DFT results

Crystal & Space group & Case & Method & Result & experiment \\
\hline
CuPt-ordered In$_{0.5}$Al$_{0.5}$P & R3m, No. 160 & Hg at the In position (Hg$_{\mathrm{In}}$), 1/7 substitution & PET-OMat-S (machine-learned potential) & substitutional energy 1.31 eV & - \\
(11$\bar{2}$0) MgCd$_{2}$O$_{3}$ surface & P3m1, No. 156 & film 5.2 angstroms in thickness & HSE & calculated VBM–CBM gap 2.49 eV & - \\
(100) CuAuSn surface & I4/mmm, No. 139 & film 8.1 angstroms in thickness & GGA-PBEsol & E$_{surf}$ 0.95 J/m^2 & - \\
Al$_{3}$PAs$_{2}$ & Cc, No. 9 & neutral P vacancy (V$_{\mathrm{P}}$), cell size N$_{atoms}$ = 36 & HSEsol & calculated width of the largest electronic gap close to E$_{F}$ 0.761 eV; calculated highest occupied to lowest unoccupied eigenvalue gap 0.000 eV & - \\
ZrTiSnSiO$_{8}$ & I$\bar{4}$m2, No. 119 & - & GGA-PBE & D$_{calc}$ 4.834 g cm⁻³; average nearest-neighbor distance 1.847 angstrom; unit-cell parameter a 6.699 angstrom; lattice parameter c 6.335 angstrom; mean bond length at the Zr site for 4-fold coordination 2.091 angstrom; mean bond length at the Ti site for 4-fold coordination 2.121 angstrom & - \\
nickel oxide & R$\bar{3}$m, No. 166 & F at the O position (F$_{\mathrm{O}}$), 1/14 substitution & GGA-PBEsol & calculated width of the largest electronic gap close to E$_{F}$ 0.615 eV; calculated highest occupied to lowest unoccupied eigenvalue gap 0.000 eV & undoped NiO (R-3m): band gap 3.5 eV (4 K, optical reflectivity) \\
(110) ordered InBr$_{0.5}$I$_{0.5}$ surface & Amm2, No. 38 & film 9.8 angstroms in thickness & GGA-PBEsol & ionization energy 4.85 eV & - \\
(001) cobalt antimony sulfide surface & P2$_{1}$3, No. 198 & film 11.7 angstroms in thickness & GGA-PBE & average nearest-neighbor distance 2.319 angstrom; film thickness (nucleus to nucleus) 10.29 angstrom; minimum nearest-neighbour distance 2.169 angstrom & - \\